Calculated properties

compound	space group	case	functional	result	measured
trigonal Sc$_{2}$Ge$_{2}$Se$_{5}$	P$\bar{3}$m1, trigonal	-	PBE0	calculated band gap E$_{g}$ 1.92 eV	-
orthorhombic MoTiN	Pmn2$_{1}$, orthorhombic	-	PBE	formation enthalpy -0.91 eV atom⁻¹	-
tetragonal Sr$_{3}$CuFe$_{2}$O$_{6}$	P4/mmm, tetragonal	+1.5% axial strain in the [100] direction	PBE	c lattice constant 10.60 angstrom; mass per unit volume 5.332 g cm⁻³; mean NN distance 2.130 angstrom; shortest center-to-vertex distance in the Cu coordination polyhedron 1.960 angstrom; maximum distance from Cu to its first-shell neighbors 2.001 angstrom; mean lateral strain ε$_{lat}$ -0.420 %	-
rhombohedral LiAgCl$_{2}$	R$\bar{3}$m, rhombohedral	-	PET-MAD-S 1.6 (machine-learned potential)	shear modulus (VRH average) 14.43 GPa; Young's modulus E in the Hill approximation 38.55 GPa; C$_{11}$ 54.74 GPa; C$_{12}$ 26.36 GPa; C$_{13}$ 31.89 GPa; C$_{33}$ 66.06 GPa	-
orthorhombic Mg$_{2}$ScTa	Pmm2, orthorhombic	(001) in-plane biaxial strain of +2.4%	PBEsol	cell length a 2.971 angstrom; lattice parameter b 5.402 angstrom; c lattice constant 5.154 angstrom; mass per unit volume 5.510 g cm⁻³; mean NN distance 2.932 angstrom; shortest center-to-vertex distance in the Sc coordination polyhedron 2.959 angstrom	-
orthorhombic platinum digermanide	Pnnm, orthorhombic	(100) in-plane biaxial strain of +1%	PBE	calculated band gap E$_{g}$ 0.00 eV	unstrained PtGe2 (Pnnm): band gap = 0 eV (metallic, no gap)
InGaPSb	P3m1	+1.2% biaxial strain in the (0001) plane	PET-OMat-S (machine-learned potential)	cell volume per atom 28.7 Å³/atom	-
trigonal hafnium oxide	P$\bar{3}$m1, trigonal	-	LDA	calculated minimum vertical band gap 4.881 eV	HfO2 (monoclinic, P21/c): smallest direct gap = 5.61 eV (powder, 300 K, diffuse reflectance)